DFT results

crystal, symmetry, case, experimental value, functional, remark, result
monoclinic Na2Cs2Sb2O5, Cm, -, -, PBE+D4, -, calculated smallest direct gap 2.848 eV
trigonal ZnMgO2, P3m1, "+3.6% (0001) biaxial strain, out-of-plane dimension fixed", "ZnMgO2 (alloy, P63mc): band gap 4.5 eV (film)", GW (G0W0@PBE), -, calculated band gap 3.04 eV
L11 PdPt, -, -, -, LDA, doubtful, density of states within about 0.4 eV of the Fermi level 1.591 states/eV per atom
orthorhombic GeSiO4, C2221, biaxially strained by +3% in the (001) plane, -, MACE-MPA-0 (machine-learned potential), -, "energy relative to the unstrained cell 5.124 meV/atom; mean in-plane stress, positive in tension 1.734 GPa"
quartz-type GeO2, -, uniaxial [1-100] strain of +0.75%, "unstrained GeO2 (phase not stated): static permittivity 7.44 (in the basal plane, 298 K, infrared)", PBEsol, -, static dielectric constant 6.4
Sr2TiSnO6, P4/mmm, P4/mmm order with 33% unlike pairs, -, MACE-MPA-0 (machine-learned potential), -, volume 13.0 Å³ per atom
LuNi2 Laves phase, Fd-3m, -1.6% uniaxial strain along [001], -, PET-OMAD-S (machine-learned potential), -, "energy relative to the unstrained cell 1.387 meV/atom; uniaxial stress, positive in tension -1.960 GPa"
Pb2ZrHfO6, R3m, -, -, MACE-MPA-0 (machine-learned potential), -, elastic constant C44 46.85 GPa; Poisson's ratio (Hill average) 0.303; longitudinal speed of sound in a polycrystal 4.841 km/s; transverse speed of sound in a polycrystal 2.575 km/s; elastic Debye temperature 347.4 K
hexagonal ZnCdSSe, P-6m2, -, "Cd0.5Zn0.5S0.5Se0.5 (wurtzite, P63mc): band gap 2.45 eV (film, 300 K, optical transmission)", LDA, -, calculated band gap 0.93 eV
trigonal GaB3N2P2, P3m1, -, -, rev-vdW-DF2, doubtful: the gap is so narrow that the bands may be crossed or inverted, calculated band gap 0.10 eV
LaNi3B2, P6/mmm, on the lattice of LaRh3B2, -, r²SCAN, -, density of states within about 0.2 eV of the Fermi level 0.736 states/eV per atom; spin polarisation near the Fermi level -1.17 %; largest spin moment on one atom 0.107 μB
monoclinic GaIn3P2As2, Cm, -, -, PBE, -, lattice constant a 13.96 Å; lattice constant b 4.204 Å; lattice constant c 7.323 Å; density 4.911 g/cm³; mean distance to the nearest neighbour 2.522 Å; β of the conventional cell 99.97 °
YGa2AlN4, Pm, -, -, PET-OMAD-S (machine-learned potential), without LO-TO splitting, highest zone-center phonon 784 cm⁻¹
PbS, Fm-3m, on the lattice of PbSe, "unstrained PbS (NaCl type, Fm-3m): band gap 0.42 eV (300 K, direct)", rev-vdW-DF2, -, calculated band gap 0.69 eV
cubic GaTlO2, Fd-3m, 5 GPa, -, PBEsol, -, volume 17.0 Å³ per atom
rhombohedral PtZnF6, R-3, -, "a = 4.98, c = 13.83 Å (LiSbF6 type, powder), density 6.31 g/cm³ (LiSbF6 type, powder)", PBE, -, lattice constant a 5.145 Å; lattice constant c 13.88 Å; density 5.863 g/cm³; mean distance to the nearest neighbour 1.979 Å
trigonal SnO2, P3221, in the TiO2 lattice, -, MACE-MPA-0 (machine-learned potential), -, lowest optical phonon at the zone centre (negative if imaginary) 72.45 cm⁻¹
rhombohedral perovskite AlBiO3, -, -, -, r²SCAN, -, formation energy -2.32 eV per atom
ferroelectric CsH2PO4, -, biaxially strained by -1.6% in the (001) plane, unstrained CsH2PO4 (P21): volume 14.64 Å³/atom (diffraction), PBE+D3(BJ), -, volume 14.6 Å³ per atom
In6PAs4Sb, R3, -, -, MACE-MPA-0 (machine-learned potential), -, bulk modulus 51 GPa
CdI2-type PtSe2, -, 2 GPa, -, PBE+D3(BJ), -, lowest optical phonon at the zone centre (negative if imaginary) 161.0 cm⁻¹
hexagonal In2Ag3Au, P-6m2, 8 GPa, -, PET-OMAD-S (machine-learned potential), -, volume 17.3 Å³ per atom
trigonal NiPtFe, P3m1, -, -, PET-OMat-S (machine-learned potential), -, bulk modulus 194 GPa
rhombohedral AlScAs2, R3m, -, -, rSCAN, doubtful: it includes the strain energy of another functional's geometry, formation energy -0.81 eV per atom